Se in P3₁21 was studied in DFT-PBEsol, where its computed min. direct gap equals 0.413 eV. Measurements on it find a smallest direct gap of 1.95 eV (at an unstated temperature).
Within hybrid DFT (HSE06), Mo1 Se2 Te2 W1 in P3m1 (+1.5% uniaxial strain along [11-20]) is found to have a computed min. direct gap of 1.532 eV.
Sr2InTaO6 in C2/m was studied in HSE06@PBE, where its computed min. direct gap equals 5.893 eV. Experimentally, Sr2InTaO6 (P21/c) has a band gap of 3.84 eV (powder, diffuse reflectance).
Within HSEsol, Cd1 Hg1 S1 Se1 in R3m (+0.8% uniaxial strain along [0001]) is found to have a computed min. direct gap of 0.652 eV.
Within HSE06@PBE, F6 Li2 Pt1 in P4₂/mnm (+3% biaxial strain in the (001) plane, other dimensions held) is found to have a computed min. direct gap of 4.674 eV.
Within HSEsol, Hf2ZrTiO8 in Cmmm (+2.4% biaxial strain in the (010) plane, other dimensions held) is found to have a computed min. direct gap of 4.055 eV.
Within DFT-PBE, Mo2 O9 Sr3 in R-3c (at 1.5 GPa) is found to have a computed min. direct gap of 2.829 eV.
Within SCAN, Ba1 O6 Sr1 Ti2 in P4mm (+1.6% uniaxial strain along [110]) is found to have a computed min. direct gap of 2.517 eV. When Ba1 O6 Sr1 Ti2 (alloy, Pm-3m) is measured, the smallest direct gap is 3.96 eV (film, optical transmittance).